First-principles data

- CuGaO2 in Pna21: HSE06 calculated maximum bandgap in the neighbourhood of the Fermi energy 1.118 eV, calculated energy of the lowest unoccupied state relative to the highest occupied state 1.118 eV [experiment: optical gap 1.47 eV (at an unstated temperature, by diffuse reflectance, on a powder)]
- antiperovskite AlSm3C, neutral Al vacancy, 40-atom cell, chemical potentials of the pure elements: MACE-MPA-0 (machine-learned potential) defect formation enthalpy ΔHf 2.16 eV
- ZrTi2Sn2S10 in C2/m, sheet, 2 layers: rVV10 cleavage energy 0.38 J m-2
- YHfIr2 in Immm: SG4 density of states N(E) averaged over approximately EF ± 0.4 eV 0.625 states/eV per atom
- hexagonal Mo3VN4 in P-6m2, neutral N vacancy (next to 3 Mo and 3 V), 32-atom host supercell: LDA density of states N(E) averaged over approximately EF ± 0.4 eV 0.437 states/eV per atom
- ScFe5Ga7 in Imm2: HSE06 density of states N(E) averaged over approximately EF ± 0.4 eV 0.285 states/eV per atom, spin polarization near EF -22.38 %, largest on-site spin moment 2.980 μ_B
- orthorhombic InWO4 in Cmmm, neutral antisite In on the W sublattice, 24-atom host supercell: optB88-vdW (remark: doubtful: the average over energy may be far from the value at the Fermi level itself, and can even change the other way) density of states N(E) averaged over approximately EF ± 0.4 eV 0.178 states/eV per atom
- rhombohedral InZnAsSe in R3m, Cd-on-Zn substitution, 1 of 7 replaced: GGA-PBEsol ΔE_sub 0.03 eV
- trigonal YMg2As2 in P-3m1: GGA-PBEsol calculated bandgap 0.00 eV
- tetragonal Pd5YMg2 in I4/mmm: HSEsol density of states N(E) averaged over approximately EF ± 0.4 eV 0.261 states/eV per atom
- cubic Ni4HfMg in F-43m, neutral Hf vacancy, 24-atom cell, chemical potentials of the pure elements: TPSS (remark: doubtful: it includes the strain energy of another functional's geometry) defect formation enthalpy ΔHf 3.30 eV
- tetragonal CuUBa2O6 in I4/m, (100) slab, 8.5 Å thick film: HSE06 (remark: doubtful) calculated bandgap 0.00 eV